Calculated properties

- TbMgB5O10 (P21/c): r2SCAN share of the positive part of the expansion at 300 K that modes with a negative Grüneisen parameter cancel, by r2SCAN 0.00 %, mean linear thermal expansion at 300 K in the full quasi-harmonic approximation by r2SCAN 5.3 10⁻⁶/K, highest thermal expansion in any direction at 300 K by r2SCAN 6.2 10⁻⁶/K, lowest thermal expansion in any direction at 300 K by r2SCAN 4.0 10⁻⁶/K, thermal expansion along the least expanding axis at 300 K by r2SCAN 4.0 10⁻⁶/K
- PbCeN (P4/nmm): r2SCAN share of the positive part of the expansion at 300 K that modes with a negative Grüneisen parameter cancel, by r2SCAN 0.00 %, mean linear thermal expansion at 300 K in the full quasi-harmonic approximation by r2SCAN 18.6 10⁻⁶/K, product of Young's modulus and the square of r2SCAN's mean linear expansion at 300 K 18.5 J/(m³ K²)
- tetragonal Lu5Zr3Co16 (P-4m2): r2SCAN share of the positive part of the expansion at 300 K that modes with a negative Grüneisen parameter cancel, by r2SCAN 0.00 %, mean linear thermal expansion at 300 K in the full quasi-harmonic approximation by r2SCAN 11.6 10⁻⁶/K
- orthorhombic Ti3O3N2 (Cmcm): r2SCAN share of the positive part of the expansion at 300 K that modes with a negative Grüneisen parameter cancel, by r2SCAN 2 %, mean linear thermal expansion at 300 K in the full quasi-harmonic approximation by r2SCAN 6.5 10⁻⁶/K
- cubic Ca6ZrO8 (Fm-3m): r2SCAN share of the positive part of the expansion at 300 K that modes with a negative Grüneisen parameter cancel, by r2SCAN 0.00 %, mean linear thermal expansion at 300 K in the full quasi-harmonic approximation by r2SCAN 11.8 10⁻⁶/K
- trigonal Li3Ag2F4 (P3m1): r2SCAN share of the positive part of the expansion at 300 K that modes with a negative Grüneisen parameter cancel, by r2SCAN 2 %, mean linear thermal expansion at 300 K in the full quasi-harmonic approximation by r2SCAN 25.4 10⁻⁶/K
- orthorhombic Fe2Ni (Cmcm): r2SCAN share of the positive part of the expansion at 300 K that modes with a negative Grüneisen parameter cancel, by r2SCAN 0.00 %, mean linear thermal expansion at 300 K in the full quasi-harmonic approximation by r2SCAN 10.1 10⁻⁶/K
- calcite-type ScBO3 (R-3c): r2SCAN share of the positive part of the expansion at 300 K that modes with a negative Grüneisen parameter cancel, by r2SCAN 4 %, mean linear thermal expansion at 300 K in the full quasi-harmonic approximation by r2SCAN 5.1 10⁻⁶/K [experiment: linear thermal expansion coefficient 9.72 10⁻⁶/K (calcite type, along c, 298 K)]
- triclinic Cs2AgNbTe4 (P-1): r2SCAN+rVV10 share of the positive part of the expansion at 300 K that modes with a negative Grüneisen parameter cancel, by r2SCAN 0.00 %
- cubic LaPd3Se4 (Pm-3n): r2SCAN share of the positive part of the expansion at 300 K that modes with a negative Grüneisen parameter cancel, by r2SCAN 7 %, mean linear thermal expansion at 300 K in the full quasi-harmonic approximation by r2SCAN 8.8 10⁻⁶/K
- monoclinic YAsO4 (P21/c): r2SCAN share of the positive part of the expansion at 300 K that modes with a negative Grüneisen parameter cancel, by r2SCAN 2 %, mean linear thermal expansion at 300 K in the full quasi-harmonic approximation by r2SCAN 7.0 10⁻⁶/K
- monoclinic Nd4Zn12PbSnGe4 (Pm): r2SCAN share of the positive part of the expansion at 300 K that modes with a negative Grüneisen parameter cancel, by r2SCAN 0.00 %, mean linear thermal expansion at 300 K in the full quasi-harmonic approximation by r2SCAN 23.0 10⁻⁶/K, product of Young's modulus and the square of r2SCAN's mean linear expansion at 300 K 42.0 J/(m³ K²)
- rocksalt NaF: r2SCAN share of the positive part of the expansion at 300 K that modes with a negative Grüneisen parameter cancel, by r2SCAN 0.00 %
- orthorhombic Mg4CdS5 (Cmc21): r2SCAN share of the positive part of the expansion at 300 K that modes with a negative Grüneisen parameter cancel, by r2SCAN 32 %, mean linear thermal expansion at 300 K in the full quasi-harmonic approximation by r2SCAN 5.4 10⁻⁶/K, mismatch between 17 × 10⁻⁶/K and the mean linear thermal expansion at 300 K by r2SCAN 11.7 10⁻⁶/K
- LiBiSe2 (P-3m1): r2SCAN+rVV10 share of the positive part of the expansion at 300 K that modes with a negative Grüneisen parameter cancel, by r2SCAN 0.00 %, product of Young's modulus and the square of r2SCAN's mean linear expansion at 300 K with dispersion forces 49.9 J/(m³ K²)
- monoclinic ScSbO4 (P21/c): r2SCAN share of the positive part of the expansion at 300 K that modes with a negative Grüneisen parameter cancel, by r2SCAN 8 %, mean linear thermal expansion at 300 K in the full quasi-harmonic approximation by r2SCAN 4.0 10⁻⁶/K
- ScAl(BO3)2 (R-3): r2SCAN share of the positive part of the expansion at 300 K that modes with a negative Grüneisen parameter cancel, by r2SCAN 1 %, mean linear thermal expansion at 300 K in the full quasi-harmonic approximation by r2SCAN 5.3 10⁻⁶/K
- B1 ZnO: r2SCAN share of the positive part of the expansion at 300 K that modes with a negative Grüneisen parameter cancel, by r2SCAN 0.00 %, mean linear thermal expansion at 300 K in the full quasi-harmonic approximation by r2SCAN 15.1 10⁻⁶/K [experiment: ZnO (Fm-3m): linear thermal expansion coefficient 15.9 10⁻⁶/K (nanostructure, 298 K, X-ray powder diffraction)]
- B21O24N5 (R32): r2SCAN share of the positive part of the expansion at 300 K that modes with a negative Grüneisen parameter cancel, by r2SCAN 19 %
- GaRuO4 (P21/c): r2SCAN share of the positive part of the expansion at 300 K that modes with a negative Grüneisen parameter cancel, by r2SCAN 3 %, mean linear thermal expansion at 300 K in the full quasi-harmonic approximation by r2SCAN 5.4 10⁻⁶/K
- spinel MgRh2O4 (Fd-3m): r2SCAN share of the positive part of the expansion at 300 K that modes with a negative Grüneisen parameter cancel, by r2SCAN 7 %, mean linear thermal expansion at 300 K in the full quasi-harmonic approximation by r2SCAN 4.6 10⁻⁶/K
- alpha-Al2O3: r2SCAN share of the positive part of the expansion at 300 K that modes with a negative Grüneisen parameter cancel, by r2SCAN 0.00 %, mean linear thermal expansion at 300 K in the full quasi-harmonic approximation by r2SCAN 5.7 10⁻⁶/K [experiment: linear thermal expansion coefficient 8.3 10⁻⁶/K (sapphire, single crystal)]
- rhombohedral MgNiO2 (R-3m): r2SCAN share of the positive part of the expansion at 300 K that modes with a negative Grüneisen parameter cancel, by r2SCAN 0.00 %, mean linear thermal expansion at 300 K in the full quasi-harmonic approximation by r2SCAN 10.4 10⁻⁶/K
- orthorhombic CaPdO3 (Cmcm): r2SCAN share of the positive part of the expansion at 300 K that modes with a negative Grüneisen parameter cancel, by r2SCAN 0.00 %, mean linear thermal expansion at 300 K in the full quasi-harmonic approximation by r2SCAN 8.5 10⁻⁶/K
- orthorhombic Si2C5 (Pna21): r2SCAN share of the positive part of the expansion at 300 K that modes with a negative Grüneisen parameter cancel, by r2SCAN 5 %, lowest thermal expansion in any direction at 300 K by r2SCAN 5.2 10⁻⁶/K, highest thermal expansion in any direction at 300 K by r2SCAN 17.9 10⁻⁶/K
- cubic CoPt3 (Pm-3m): r2SCAN share of the positive part of the expansion at 300 K that modes with a negative Grüneisen parameter cancel, by r2SCAN 0.00 %, mean linear thermal expansion at 300 K in the full quasi-harmonic approximation by r2SCAN 10.2 10⁻⁶/K
- monoclinic SrCa3Sn4O12 (Pm): r2SCAN share of the positive part of the expansion at 300 K that modes with a negative Grüneisen parameter cancel, by r2SCAN 0.00 %, mean linear thermal expansion at 300 K in the full quasi-harmonic approximation by r2SCAN 8.4 10⁻⁶/K, highest thermal expansion in any direction at 300 K by r2SCAN 12.1 10⁻⁶/K, lowest thermal expansion in any direction at 300 K by r2SCAN 1.3 10⁻⁶/K, thermal expansion along the least expanding axis at 300 K by r2SCAN 1.3 10⁻⁶/K, spread of the thermal expansion among the three axes at 300 K by r2SCAN 10.8 10⁻⁶/K
- Al2(CN2)3 (R-3c): r2SCAN share of the positive part of the expansion at 300 K that modes with a negative Grüneisen parameter cancel, by r2SCAN 15 %, mean linear thermal expansion at 300 K in the full quasi-harmonic approximation by r2SCAN 5.6 10⁻⁶/K
- monoclinic AlSbO4 (P21/c): r2SCAN share of the positive part of the expansion at 300 K that modes with a negative Grüneisen parameter cancel, by r2SCAN 0.00 %, mean linear thermal expansion at 300 K in the full quasi-harmonic approximation by r2SCAN 5.2 10⁻⁶/K
- CaNiO3 (Cmcm): r2SCAN share of the positive part of the expansion at 300 K that modes with a negative Grüneisen parameter cancel, by r2SCAN 0.00 %, mean linear thermal expansion at 300 K in the full quasi-harmonic approximation by r2SCAN 8.6 10⁻⁶/K
- ZnCo2O4 (R3m): r2SCAN share of the positive part of the expansion at 300 K that modes with a negative Grüneisen parameter cancel, by r2SCAN 2 %, mean linear thermal expansion at 300 K in the full quasi-harmonic approximation by r2SCAN 6.1 10⁻⁶/K
- cubic K2NaFeF6 (Fm-3m): r2SCAN share of the positive part of the expansion at 300 K that modes with a negative Grüneisen parameter cancel, by r2SCAN 0.00 %